Relaxed structures from a DFT study of interstitial Li in PbZrO3 (Pbam)

They can include metastable forms and reference structures, such as a clean host or a free molecule. Learned potentials proposed many of the starting structures, and made any amorphous part.

A periodic cell (LiO48Pb16Zr16, charge +1), relaxed in r2SCAN with forces of up to 0.11 eV/Å left:
81
Lattice="-5.9157 0 8.2202 5.9157 0 8.2202 0 11.8259 0" pbc="T T T"
O 0.136 2.868 1.832
O -0.169 9.01 1.767
Zr 1.425 4.479 2.083
Zr -1.417 7.386 2.051
O 0.011 5.935 2.218
O -0.016 11.824 2.435
Pb 1.151 1.457 4.085
O -1.334 1.829 4.108
O 1.619 4.073 4.119
Pb -1.8 4.439 4.082
Pb 1.799 7.393 4.13
O -1.62 7.755 4.096
O 1.333 9.999 4.107
Pb -1.154 10.372 4.135
O 0.016 0.006 5.78
O -2.955 5.911 5.786
O 2.961 5.911 5.797
O 2.959 -0.001 6.01
O -0.008 5.897 5.999
Zr 4.351 1.47 6.148
Zr -1.425 7.35 6.134
Zr 1.564 10.359 6.149
O -2.957 -0.001 6.19
Zr -1.523 1.491 6.155
Zr 1.415 4.443 6.165
Zr -4.395 10.339 6.155
O 0.168 2.819 6.447
O -2.779 3.103 6.377
O 3.115 3.081 6.408
O -3.147 8.718 6.37
O 2.793 8.741 6.404
O -0.142 8.965 6.38
Li -2.96 0.001 8.22
O -1.286 1.118 8.218
O 4.715 1.183 8.218
Pb 1.19 1.518 8.217
Pb -4.847 1.793 8.217
Pb -1.77 4.349 8.218
Pb 4.14 4.403 8.217
O -4.17 4.715 8.218
O 1.771 4.788 8.218
O 4.143 7.042 8.218
O -1.748 7.12 8.218
Pb 1.774 7.425 8.222
Pb -4.149 7.478 8.221
Pb -1.07 10.037 8.22
Pb 4.721 10.311 8.221
O 1.199 10.645 8.217
O -4.629 10.708 8.217
O 0.168 2.819 9.987
O 3.118 3.085 10.03
O 2.799 8.748 10.028
O -2.776 3.106 10.058
O -3.142 8.723 10.063
O -0.137 8.961 10.053
O -2.958 0.002 10.241
Zr -1.523 1.49 10.282
Zr 4.351 1.469 10.287
Zr 1.414 4.444 10.271
Zr -1.426 7.351 10.304
Zr -4.395 10.339 10.282
Zr 1.563 10.359 10.287
O 2.957 0.002 10.425
O -0.015 5.892 10.435
O -2.958 5.914 10.649
O 2.957 5.915 10.636
O 0.016 0.007 10.656
O -1.336 1.828 12.327
O 1.62 4.074 12.316
Pb -1.8 4.438 12.349
Pb 1.799 7.394 12.315
O -1.62 7.756 12.341
O 1.333 9.999 12.328
Pb -1.154 10.371 12.306
Pb 1.152 1.456 12.353
O -0.015 11.824 13.999
O 0.016 5.941 14.217
Zr 1.425 4.478 14.353
Zr -1.417 7.385 14.386
O 0.135 2.869 14.603
O -0.175 9.015 14.665

A periodic cell (LiO48Pb16Zr16, net moment 1 μB), relaxed in DD-RSH-CAM:
81
Lattice="-5.9157 0 8.2202 5.9157 0 8.2202 0 11.8259 0" pbc="T T T"
O -0.138 8.969 1.838
O 0.263 2.766 1.994
O -0.062 5.844 2.045
Zr 1.435 4.508 2.064
Zr -1.371 7.338 2.054
O -0.038 -0.001 2.35
Pb 1.144 1.545 3.828
O -1.313 1.78 4.09
Pb -1.833 4.2 4.093
O 1.565 4.259 4.121
O -1.644 7.641 4.094
O 1.311 10.081 4.09
Pb -1.058 10.3 4.136
Pb 1.9 7.337 4.274
O 2.901 5.99 5.918
O -0.097 11.729 5.901
O -3.03 0.073 5.994
O -3.057 6.023 5.974
O 2.899 0.056 6.131
Zr -1.499 1.408 6.147
O -2.744 3.132 6.094
Zr -1.434 7.354 6.126
Zr 1.553 10.395 6.123
Zr 4.34 1.437 6.188
O 3.217 3.193 6.201
Zr 1.41 4.421 6.157
Zr -4.347 10.378 6.165
O -0.021 5.892 6.259
O 2.806 8.777 6.274
O -0.173 8.974 6.26
O 0.179 2.812 6.412
O -3.053 8.835 6.454
O 4.728 1.439 8.219
Pb 1.258 1.548 8.218
O -1.751 1.643 8.216
Pb -4.723 1.667 8.211
Pb -1.861 3.943 8.21
O -4.192 4.304 8.218
Pb 4.057 4.356 8.209
O 1.703 4.694 8.218
Li -0.042 5.939 8.219
O -1.576 7.244 8.22
O 4.17 7.302 8.22
Pb -4.009 7.553 8.206
Pb 1.919 7.764 8.216
Pb -1.08 10.105 8.211
Pb 4.842 10.163 8.215
O 1.298 10.275 8.219
O -4.707 10.576 8.219
O 0.178 2.814 10.032
O -3.055 8.831 9.987
Zr 4.343 1.44 10.246
O 3.217 3.191 10.234
O -0.018 5.893 10.178
O 2.799 8.774 10.171
O -0.179 8.978 10.188
O 2.904 0.055 10.309
Zr -1.497 1.41 10.283
O -2.743 3.13 10.346
Zr 1.412 4.424 10.278
Zr -1.436 7.352 10.308
Zr -4.343 10.374 10.266
Zr 1.553 10.4 10.309
O -3.026 0.07 10.445
O -3.054 6.017 10.482
O 2.902 5.992 10.523
O -0.097 11.729 10.542
Pb 1.9 7.354 12.15
O -1.31 1.778 12.347
Pb -1.833 4.202 12.338
O 1.569 4.258 12.316
O -1.645 7.644 12.344
O 1.313 10.082 12.346
Pb -1.062 10.293 12.271
Pb 1.136 1.549 12.603
O -0.037 0 14.098
O 0.261 2.769 14.445
Zr 1.434 4.513 14.37
O -0.066 5.843 14.396
Zr -1.372 7.341 14.381
O -0.129 8.962 14.606
